Computed values

Task: estimate the LDA result for hexagonal GaN (P63/mmc).
Answer: atomic volume 15 A^3/atom
When GaN (P63mc) is measured, the volume is 11.52 Å³/atom (diffraction).

Task: estimate the r2SCAN+D4 result for tetragonal TeI2 (P42/mnm).
Answer: atomic volume 50 A^3/atom